Computed values

Task: estimate the PBEsol result for rhombohedral Ta2AlB6 [R-3m].
Answer: density of states within about 0.4 eV of the Fermi energy 0.266 states/eV per atom, GH 174.1 GPa, VRH-averaged elastic modulus E 429.9 GPa, highest Γ-point phonon frequency of the simulation cell 939.9 1/cm, isotropic Poisson ratio (VRH) 0.235 and polycrystalline P-wave velocity 7.287 km/s

Task: estimate the LDA result for CsCl-type MgAg.
Answer: density of states within about 0.4 eV of the Fermi energy 0.274 states/eV per atom, GH 33.78 GPa, VRH-averaged elastic modulus E 89.14 GPa, single-crystal elastic constant C11 100.8 GPa, single-crystal elastic constant C12 73.08 GPa and single-crystal elastic constant C44 60.46 GPa
As measured, MgAg (Pm-3m) has a C11 of 84 GPa (B2, single crystal, 298 K), a C12 of 56.35 GPa (single crystal, 300 K, ultrasonic pulse-echo) and a C44 of 47.5 GPa (at 300 K, by ultrasonic pulse-echo, on a single crystal).

Q: What does PBE give for rock salt NbC?
A: The density of states within about 0.4 eV of the Fermi energy is 0.371 states/eV per atom, the ħω_p (directional average) is 7.448 eV and the product of resistivity and electron mean free path, averaged over directions is 7.186 10⁻¹⁶ Ω m².

Q: What does r²SCAN give for hexagonal MgAl7 [P-6m2]?
A: The density of states within about 0.4 eV of the Fermi energy is 0.350 states/eV per atom.

Task: estimate the LDA result for orthorhombic HfTiB4 [Pmmm].
Answer: density of states within about 0.4 eV of the Fermi energy 0.117 states/eV per atom and formation energy referenced to the P6/mmm phases of TiB2 and HfB2 27.37 meV per atom

Q: What does RPBE give for tetragonal InSn3 [I4/mmm] (remark: doubtful: the k-mesh, or the interpolation on it, may be too coarse)?
A: The density of states within about 0.4 eV of the Fermi energy is 0.478 states/eV per atom.

Task: estimate the WC result for simple cubic Bi [Pm-3m] (remark: doubtful).
Answer: density of states within about 0.4 eV of the Fermi energy 0.608 states/eV per atom

Q: What does r²SCAN give for cubic Sc3SnC [Pm-3m]?
A: The density of states within about 0.4 eV of the Fermi energy is 0.434 states/eV per atom.

Q: What does PBEsol give for cubic NiAsSe [P213]?
A: The density of states within about 0.4 eV of the Fermi energy is 0.477 states/eV per atom, the GH is 63.10 GPa, the VRH-averaged elastic modulus E is 161.2 GPa, the single-crystal elastic constant C11 is 227.8 GPa, the single-crystal elastic constant C12 is 67.00 GPa and the single-crystal elastic constant C44 is 53.63 GPa.

Q: What does rSCAN give for rhombohedral TaMo2B6 [R-3m]?
A: The density of states within about 0.4 eV of the Fermi energy is 0.343 states/eV per atom.

Q: What does PBE give for orthorhombic HfBe [Cmmm]?
A: The density of states within about 0.4 eV of the Fermi energy is 0.301 states/eV per atom.

Q: What does PBE give for tetragonal Al2Ir [P4/mmm]?
A: The density of states within about 0.4 eV of the Fermi energy is 0.321 states/eV per atom.